[DFT (PBE)] ScMnCo (Amm2), +1% biaxial strain in the (100) plane (remark: doubtful): longest distance from Mn to its first shell of neighbours = 2.541 Å, strain normal to the (100) plane = -0.598 %
[PBE+D2] Mo2S3Se (P3m1), -3% uniaxial strain along [0001]: mean electron mass = 0.56 m_e
[DFT (PBE)] Cd2SSe (Cm): mean electron mass = 0.09 m_e
[DFT (PBE)] Nb4Co7Cu (P2/m), +1.5% uniaxial strain along [001]: lattice constant a = 4.726 Å, lattice constant b = 4.772 Å, lattice constant c = 6.847 Å, density = 9.117 g/cm³, mean distance to the nearest neighbour = 2.492 Å, shortest distance from Nb to its first shell of neighbours = 2.748 Å
[DFT (PBEsol)] zinc-blende TiC (F-43m): calculated smallest direct gap = 0.321 eV
[PET-OMat-S (machine-learned potential)] SnSi2C3 (P6_3mc) (remark: without LO-TO splitting): top optical phonon = 894 cm-1
[SevenNet-l3i5 (machine-learned potential)] Y2Sc3InN6 (P3m1): energy of formation = -1.48 eV/atom
[PBE+D3(BJ)] In3GaSe3S (P3m1), +1% biaxial strain in the (0001) plane, other dimensions held (remark: doubtful: the gap is so narrow that the bands may be inverted): hole mass (harmonic mean over directions) = 0.114 m_e
[HSE06+D3(BJ)] In5AlAs6 (P3m1): calculated band gap = 0.43 eV
[PET-OMat-S (machine-learned potential)] FeO (Fm-3m): volume = 10.6 Å³/atom; vs experiment: volume = 10.12 Å³/atom (298 K, diffraction)
[DFT (PBE)] Co3Zn2C (P4_332): net moment = 0.25 μB/atom
[DFT (PBE)] PtTl4 (Im-3m) (remark: doubtful: it includes the strain energy of another functional's geometry): energy of formation = 0.10 eV/atom
[DFT (r2SCAN)] Y2InGaO6 (P-6m2): hole mass (harmonic mean over directions) = 1.240 m_e
[DFT (PBEsol)] V6Zn2CSe (P4/mmm): density of states within about 0.2 eV of the Fermi level = 1.230 states/eV per atom, spin polarisation near the Fermi level = 12.40 %, largest spin moment on one atom = 0.541 μB
[SevenNet-l3i5 (machine-learned potential)] Y2GeSiO7 (Cm), +0.5% biaxial strain in the (010) plane: volume = 14.0 Å³/atom
[DFT (PBE)] InGaAlAs3 (Cm): hole mass (harmonic mean over directions) = 0.067 m_e